Simulation summary

At the DFT-LDA level, ZrPdSe4 (P2/m) shows a density of states N(E) averaged over approximately E_F ± 0.2 eV of 0.318 states/eV per atom. According to SevenNet-l3i5 (machine-learned potential), Sn3Ge3As8 (R3, #146) has a C44 of 5.67 GPa. Measurements on C (Fd-3m) find a band gap of 5.5 eV (diamond). According to TASK, C (Fd-3m) has a calculated E_gap of 4.27 eV. In experiments on Si (phase not stated), the electron mass is 0.19 m_e (smallest effective mass). According to GGA-PBE, 4H-silicon (P63/mmc, #194) has a m_e* of 0.31 m0. Experimentally, unstrained ZnS (16-layer polytype, P63mc) has a volume of 19.78 Å³/atom (diffraction). At the CHGNet 0.3.0+D3(BJ) (machine-learned potential) level, 24R-ZnS (R3m) (-1% uniaxial strain along [0001]) shows a cell volume per atom of 19.5 A^3/atom. At the PET-OMAD-S (machine-learned potential) level, Ge2Si3 (R-3m, #166) (+3% equibiaxial strain in (11-20)) shows a strain energy E_s of 18.96 meV/atom and an average in-plane stress (σ_xx + σ_yy)/2 (tensile > 0) of 4.618 GPa. At the CHGNet 0.3.0+D3(BJ) (machine-learned potential) level, Sc3InN4 (Pm-3m, #221) (-0.8% equibiaxial strain in (001)) shows a strain energy E_s of 1.195 meV/atom and an average in-plane stress (σ_xx + σ_yy)/2 (tensile > 0) of -2.073 GPa. At the r²SCAN level, HfSSe (P3m1, #156) shows a harmonic average of the effective mass of holes over crystal directions of 0.322 m0. According to GGA-PBEsol, SnZn3Zr4O12 (Im-3, #204) has a theoretical density of 6.020 g/cm3, an average nearest-neighbor distance of 2.081 angstrom, an a of 7.835 angstrom and a mean distance between the zirconium site and the 6 closest atoms of 2.096 angstrom. According to LAK, In7P6As (R3m, #160) (remark: doubtful: it includes the strain energy of another functional's geometry) has a ΔH_f of -0.45 eV per atom. According to GGA-PBE, HfSnO4 (Cmmm, #65) (+0.8% equibiaxial strain in (100)) has a static k value of 18.7. According to PET-OMat-S (machine-learned potential), TaNbP2 (C2, #5) has a lowest optical phonon frequency at Γ (imaginary shown as negative) of 111.8 cm-1. At the GGA-PBE level, VNbMo2O10 (P4mm, #99) shows an a of 6.825 angstrom, a unit cell dimension c of 4.386 angstrom, a theoretical density of 4.030 g/cm3, an average nearest-neighbor distance of 1.762 angstrom, a shortest Mo–X distance (X in the first shell) of 1.783 angstrom and a maximum distance from Mo to its first-shell neighbors of 1.801 angstrom. At the r²SCAN level, GaAl (Cmmm, #65) (remark: doubtful: it includes the strain energy of another functional's geometry) shows a ΔH_f of 0.13 eV per atom. At the GGA-PBEsol level, InGa2Al3N6 (Cm, #8) (+1.5% [100] uniaxial strain) shows a maximum distance from Ga to its first-shell neighbors of 1.981 angstrom and an average lateral strain of -0.378 %. Experiment gives Ni (Fm-3m) a saturation moment per atom of 0.6 μB (bulk value). At the GGA-PBE level, hcp Ni (P63/mmc) shows a net spin moment of 0.64 μB per atom. At the GGA-PBEsol level, a 2D slab of TaWS4 (uniaxial ΔL/L_0 = -0.75% along the in-plane direction orthogonal to a shortest lattice vector) shows a calculated E_gap of 0.00 eV. At the LAK level, GeSb2Se2Te2 (I-4m2, #119) (remark: doubtful: it includes the strain energy of another functional's geometry) shows a ΔH_f of 0.09 eV per atom. At the GGA-PBE level, VW (Pm-3m, #221) shows a cell volume per atom of 14.6 A^3/atom. According to GGA-PBE, a 2D slab of indium monotelluride has a calculated minimum vertical band gap of 1.420 eV. According to GGA-PBEsol, β-Sn3N4 (P63/m) has a cell volume per atom of 16.6 A^3/atom. At the r²SCAN level, Ba3HfTi2O9 (P4/mmm) (at 15 GPa) (remark: doubtful) shows a harmonic average of the effective mass of holes over crystal directions of 1.197 m0. According to GGA-PBE, Ga3AlP4 (Amm2, #38) ((001) plane strained biaxially by +2%, remaining dimensions unchanged) has a m_e* of 0.11 m0. According to DFT-LDA, SnGeTe2 (R-3m) (+1.2% biaxial strain in the (0001) plane) has a cell volume per atom of 28.7 A^3/atom. According to r²SCAN, Ca2SSe (P-6m2, #187) has a calculated minimum vertical band gap of 3.292 eV. At the DFT-LDA level, WMoS2Te2 (P-6m2, #187) (-3% [1-100] uniaxial strain) shows a strain energy E_s of 11.86 meV/atom and a uniaxial stress σ (positive in tension) of -6.212 GPa. According to GW (G0W0@PBE), Li2NiH4 (I4/mmm, #139) (cell parameters taken from Li2PdH4) has a calculated minimum vertical band gap of 1.832 eV. According to PET-OMat-S (machine-learned potential), Tl2Ga2SeTe3 (Fmm2, #42) (remark: without LO-TO splitting) has a maximum zone-center phonon frequency (no LO-TO splitting) of 233 cm-1. At the GGA-PBE level, Ge3Si3N8 (Cc, #9) ((001) plane strained biaxially by +1.5%, remaining dimensions unchanged) (remark: doubtful) shows a harmonic average of the effective mass of holes over crystal directions of 1.471 m0. At the GGA-PBEsol level, NbCrGe (P-62m, #189) (+4.5% [0001] uniaxial strain, lateral dimensions fixed) shows a calculated E_gap of 0.00 eV. According to GGA-PBE, InAlSb2 (P3m1) has a ΔH_f of -0.14 eV per atom. At the DFT-LDA level, Pb6Se5Te (P-6m2, #187) shows a m_e* of 0.20 m0.